First-principles data

| formula | space group | measured | theory | E$_f$ [eV atom⁻¹] |
|---|---|---|---|---|
| orthorhombic SiSe$_2$ | - | formation enthalpy = -180 kJ/mol (298 K, thermochemical tables) | rev-vdW-DF2 | -0.4 |
| Zn2GeO4 | R-3 | - | r2SCAN+rVV10 | -1.8 |
| Ni3Sn4 | C2/m | formation enthalpy = -168 kJ/mol (298 K) | r2SCAN0 | -0.1 |
| beta-GaLiO$_2$ | - | - | PBE+D3 | -2.1 |
| CsCl-type AuSc | - | formation enthalpy = -0.789 eV/atom | PBE+D3 | -0.8 |
| Ruddlesden–Popper Ti$_2$Sr$_3$O$_7$ | #139 | - | GGA-PBEsol | -3.2 |
| β-Pt$_3$Nb | - | - | rVV10 | -0.6 |
| orthorhombic HgBaSe$_2$ | #26 | - | HSE06 | -1.3 |
| orthorhombic CuMg$_2$ | #70 | formation enthalpy = -29.5 kJ/mol, or -0.102 eV/atom (orthorhombic, 298 K) | GGA-PBEsol | -0.1 |
| orthorhombic CrAg$_2$O$_4$ | - | formation enthalpy = -712 kJ/mol (298 K) | PBE+U | -1.1 |
| Ba5In4Te4S7 | Imm2 | - | GGA-PBE | -1.3 |
| hexagonal AlSc$_2$ | #194 | - | r2SCAN0 | -0.4 |
| AgInTe2 | I-42d | formation enthalpy = -123 kJ/mol | vdW-DF-cx | -0.2 |
| orthorhombic MnBaF$_4$ | #36 | - | rev-vdW-DF2 | -3.2 |
| CsCl-type RuZr | - | formation enthalpy = -137 kJ/mol (calorimetry) | HSE06 | -0.9 |
| hexagonal Gd$_5$Si$_3$ | #193 | - | RPBE | -0.7 |